Calculations on SrSc₂SiO₆ in P1̄, triclinic with r2SCAN meta-GGA yield a ΔEf of -3.48 eV atom⁻¹.
With r2SCAN meta-GGA, we obtain for Fe₃Ge in I4/mmm, tetragonal a V/N of 12.2 A^3/atom. In the lab, Fe3Ge (P63/mmc) shows a volume of 12.21 Å³/atom (diffraction).
Calculations on NiV₂O₆ in P2₁/c, monoclinic with r²SCAN+U yield a ρ of 4.56 g cm⁻³.
Calculations on BiAuHfTe₄ in Pnma, orthorhombic with r²SCAN+rVV10 yield a V/N of 30.7 A^3/atom.